* La2Zr2O7 (C2/m): DFT-PBEsol volume per atom 17.9 A^3/atom; vs expt.: La2Zr2O7 (Fd-3m): volume 14.35 Å³/atom (diffraction)
* Mo2CoB2 (Immm): PET-OMat-S (machine-learned potential) volume per atom 10.2 A^3/atom
* vacancy-ordered double perovskite Rb2TeCl6: DFT (r2SCAN) volume per atom 30.2 A^3/atom; vs expt.: volume 29.66 Å³/atom (diffraction)
* InH3 (R-3c), at 10 GPa: DFT-PBEsol volume per atom 8.7 A^3/atom
* Pt3HgIn2 (P4/mmm), +4.5% equibiaxial strain in (001): PET-OMAD-S (machine-learned potential) volume per atom 17.4 A^3/atom
* Sn5C4O (Immm): DFT (r2SCAN) volume per atom 13.9 A^3/atom
* La3Pd4Zn4 (Immm): OFR2 volume per atom 20.0 A^3/atom
* SrPdCu4 (P-6m2): DFT (r2SCAN) volume per atom 16.3 A^3/atom
* WNbS4 (P-6m2): r2SCAN+D3(BJ) volume per atom 18.6 A^3/atom
* MgFePdPt (Pmmm): DFT (r2SCAN) volume per atom 14.7 A^3/atom
* RhMn3Ag2 (Pm): DFT-PBEsol volume per atom 14.5 A^3/atom
* Al3NAs2 (P-3m1): OFR2 volume per atom 14.6 A^3/atom